Crystal	Space group	System	Method	Remark	Result	experiment
Ag1 Co1 Cu3	R3m	-	HSE	-	magnetic moment per atom 0.37 Bohr magnetons per atom	-
Al2 Ca1 Ge1 O8 Si1	P3	-	r²SCAN	doubtful	hole effective mass (harmonic mean over directions) 5.733 m0	-
Ag2 Cu1	P6₃/mmc	lattice parameters set to Pt₂Cu values	r²SCAN	-	bulk resistivity at room temperature 2.1 micro-ohm cm	-
Bi2 K1 Mg4 Sb1	P4/mmm	uniaxial strain ε = +1.6% along [001]	PBEsol+D3(BJ)	without LO-TO splitting	top zone-centre optical mode 275 cm-1	-
Hf1 Se2	R3̄m	(0001) biaxial strain, ε = +1.5%	LDA	-	mean atomic volume 24.8 Å³ per atom	-
Al2 Ga1 In1 Sb4	P4̄m2	-	LDA	-	bulk modulus B 54 GPa	-
Al1 As1 Ge1 Se1	P3m1	lattice parameters set to AlAsSiSe values	DD-RSH-CAM	-	computed smallest direct gap 2.417 eV	-
B1 Cl2 K1 O3 Zn2	R32	(0001) biaxial strain, ε = +1.5%	HSE	-	computed VBM–CBM gap 5.54 eV	unstrained B1 Cl2 K1 O3 Zn2 (R32): optical gap = 6.39 eV (UV absorption)